First-principles data

Zr$_{2}$N$_{2}$Te (Immm); r²SCAN; calculated bandgap: 0.69 eV
CsKCu$_{2}$C$_{4}$ (P4/mmm); M08-HX; strong-absorption onset (α = 10 μm⁻¹): 5.319 eV; reflectivity at 589 nm: 6.832 %; 589 nm refractive index: 1.708; Im(ñ) at 589 nm: 0.000; 193 nm refractive index: 2.048; Im(ñ) at 193 nm: 0.763
Sr3Al3Si2SbO14 (P321), +1.5% biaxial strain in the (0001) plane; MACE-MPA-0 (machine-learned potential); cell volume per atom: 13.4 Å3/atom
HfRhGa (P-62m); LDA (VWN) (remark: doubtful); density of electronic states g(E) within roughly 0.2 eV on either side of the Fermi level: 0.613 states/eV per atom
ZrCoNiZn (F222), +1.5% isotropic strain within the (110) plane; r²SCAN; maximum distance from Co to its first-shell neighbors: 2.632 angstrom; lattice strain Δd/d$_{0}$ of the (110) planes: -1.369 %
ScZrP$_{2}$ (R-3m); BLYP; density of electronic states g(E) within roughly 0.4 eV on either side of the Fermi level: 0.379 states/eV per atom
AgGaClBr$_{3}$ (P1); PET-OMAD-S (machine-learned potential); B$_{0}$: 6 GPa
Fe5Pt4Ni (Pmmm), +3.6% biaxial strain in the (001) plane; GGA-PBEsol; cell volume per atom: 13.6 Å3/atom
Ta$_{8}$Nb$_{3}$ (C2/m), -3% isotropic strain within the (001) plane; GGA-PBEsol; cell volume per atom: 17.2 Å3/atom
RhCuAl$_{3}$ (I4mm); GGA-PBEsol; formation energy from the elements: -0.50 eV/atom
YGa$_{3}$ (Pm-3m); r²SCAN; density of electronic states g(E) within roughly 0.2 eV on either side of the Fermi level: 0.389 states/eV per atom; ⟨v$_{F}$⟩: 7.993 10⁵ m/s
hexagonal close-packed elemental tin; DFT-LDA; density of electronic states g(E) within roughly 0.2 eV on either side of the Fermi level: 0.500 states/eV per atom; ⟨v$_{F}$⟩: 12.59 10⁵ m/s
BaSrCa$_{4}$P$_{2}$As$_{2}$ (I4mm); GGA-PBEsol; cell volume per atom: 34.3 Å3/atom
Hf$_{2}$CrNi (P4/mmm); GGA-PBEsol (remark: without LO-TO splitting); maximum zone-center phonon frequency (no LO-TO splitting): 233 1/cm
In$_{2}$Al$_{6}$AsPSb$_{6}$ (Cm), -4.5% (001) biaxial strain, out-of-plane dimension fixed; HSE; mean NN distance: 2.497 angstrom; d$_{min}$(Al–first shell): 2.371 angstrom; maximum distance from Al to its first-shell neighbors: 2.624 angstrom
ordered RuGe$_{0.5}$Si$_{0.5}$ (P2$_{1}$); GGA-PBEsol (remark: doubtful: the gap is so narrow that the bands may be crossed or inverted); calculated lowest direct band-gap energy E$_{dir}$: 0.262 eV; vs measured: RuGe0.5Si0.5 (alloy, P213): band gap 0.2 eV (electrical transport)
Sn3Ge2Si (P3m1); r²SCAN; formation energy from the elements: 0.13 eV/atom
Zr$_{2}$ZnO (Cmcm); N12 (remark: doubtful: it includes the strain energy of another functional's geometry); formation energy from the elements: -1.37 eV/atom
NbWMoS$_{6}$ (P3m1), +3% uniaxial deformation along [11-20]; rVV10; cell volume per atom: 19.2 Å3/atom
V5C3P2 (R-3m); PBEsol+DMFT; maximum long-time d-shell magnetic moment in the paramagnetic phase: 0.201 Bohr magnetons; largest instantaneous d-shell magnetic moment: 1.765 Bohr magnetons; quasiparticle mass enhancement factor m*/m$_{b}$: 1.209
CoIr$_{2}$In$_{3}$ (P-3m1), with the lattice vectors of CoNi$_{2}$In$_{3}$; PBEsol+DMFT; maximum long-time d-shell magnetic moment in the paramagnetic phase: 0.569 Bohr magnetons; largest instantaneous d-shell magnetic moment: 1.426 Bohr magnetons; quasiparticle mass enhancement factor m*/m$_{b}$: 1.713
Co$_{2}$Pt$_{2}$NiAl (C2/m), +3% uniaxial deformation along [001]; EAM (force field); cell volume per atom: 13.0 Å3/atom
Cd$_{2}$Zn$_{5}$S$_{7}$ (R3m); HSE (remark: doubtful: it includes the strain energy of another functional's geometry); formation energy from the elements: -0.86 eV/atom
Hg$_{3}$Zn$_{4}$Te$_{7}$ (R3m), R3m site ordering, fraction of unlike pairs = 43%; GW (G0W0@r2SCAN); calculated bandgap: 0.96 eV